Calculated properties

HISS gives Nb2CrMn (Fm-3m) (remark: without LO-TO splitting) a highest-frequency Γ mode without LO–TO splitting of 293 cm-1.

DFT (r2SCAN) gives Ga4N3As (P3m1) (ε_[1-100] = -3%, uniaxial) a DOS near E_F (about ±0.2 eV) of 0.102 states/eV per atom, an E(ε) − E(0) of 7.166 meV per atom and an applied uniaxial stress (σ > 0 for tension) of -5.667 GPa.

DD-PBE0 gives InGa6P5As2 (R3m) a theoretical lowest direct bandgap of 0.964 eV.

CAM-B3LYP gives Rb2CdF2I2 (I4/mmm) ((001)-plane biaxial strain: -0.5%) a theoretical lowest direct bandgap of 6.454 eV.

DFT (PBEsol) gives SrNiBr6 (R-3m) (same cell size and shape as RaNiBr6) (remark: without LO-TO splitting) a highest-frequency Γ mode without LO–TO splitting of 253 cm-1.

PET-OMat-S (machine-learned potential) gives Ca2La4Sn2ON (I4/mmm) a softest optical mode frequency at q = 0 (negative if unstable) of 49.87 cm-1.

DFT (r2SCAN) gives LiSrAs (P-6m2) an average volume per atom of 24.2 Å³/atom. Experiment gives LiSrAs (Pnma) a volume of 23.13 Å³/atom (295 K, diffraction).

DFT (r2SCAN) predicts that AlB2As3 (I-4m2) (at 7.5 GPa) has a unit-cell edge length a of 3.485 angstrom, a lattice parameter c of 15.40 angstrom, a density ρ of 4.853 g/cm³, an average distance from each atom to its closest neighbor of 2.126 angstrom, a shortest Al–X distance (X in the first shell) of 2.343 angstrom and a longest center-to-vertex distance in the Al coordination polyhedron of 2.343 angstrom.